Within r²SCAN+rVV10, at 300 K with vibrations, PbO-type iron(II) telluride is found to have a cell volume per atom of 25.5 Å³/atom. In the lab, FeTe (P63/mmc) shows a volume of 17.67 Å³/atom (diffraction).

Within BEEF-vdW, neodymium orthophosphate (P2_1/c, no. 14) is found to have a ΔH_f of -3.00 eV per atom. Experiment gives NdPO4 (P21/c) a formation enthalpy of -1965 kJ/mol (monazite, powder, 298.15 K, high temperature drop solution calorimetry).

FeGe(OH)6 (P1) was studied in DFT-r2SCAN, where its polycrystalline shear modulus G equals 51.5 GPa, its orientation-averaged Young's modulus equals 129 GPa and its effective isotropic Poisson ratio equals 0.254.

Within DFT-PBE, Li2ZnGe (F-43m) is found to have a cell volume per atom of 14.7 Å³/atom. In the lab, Li2ZnGe (F-43m) shows a volume of 14.28 Å³/atom (diffraction).

tin selenohypodiphosphate (P2_1/c, no. 14) was studied in OFR2, where its lattice parameter a equals 6.807 Å, its b lattice parameter equals 7.650 Å, its lattice parameter c equals 11.811 Å and its ∠(a, c) equals 124.60 °. In the lab, Sn2P2Se6 (P21/c) shows a = 6.808, b = 7.682, c = 11.667 Å (single crystal, 293 K, single-crystal X-ray diffraction, on the paper's own axes).

Within revPBE+D3, La2Ti2O7 (P21) (remark: of the electrons alone, at long wavelengths) is found to have a refractive index of 2.37 and a double refraction of 0.129.

Within DD-RSH-CAM with spin-orbit coupling, Cs3Sb2Br9 (P-3m1) (on the r2SCAN+rVV10 structure) is found to have a computed lowest direct bandgap of 3.01 eV. In the lab, it shows an optical gap of 2.3 eV (trigonal).

Within PBE0, CoTa2O6 (P42/mnm) is found to have a Co spin magnetic moment m_s of 2.64 μB.

AlCe3 (P6_3/mmc, no. 194) was studied in DFT (LDA), where its cell volume per atom equals 23.6 Å³/atom. Measurements on it find a volume of 29.27 Å³/atom (diffraction).

trimanganese tetraoxide (I4_1/amd, no. 141) was studied in rVV10, where its c33 equals 142 GPa, its c44 equals 41.6 GPa and its c66 equals 25.9 GPa.

Ru2VSi (Fm-3m) was studied in B3LYP, where its computed electronic band gap equals 0.43 eV.

Within LC-ωPBE, Rb2CuVS4 (Fddd) (on the r2SCAN+rVV10 structure) is found to have a computed electronic band gap of 7.14 eV.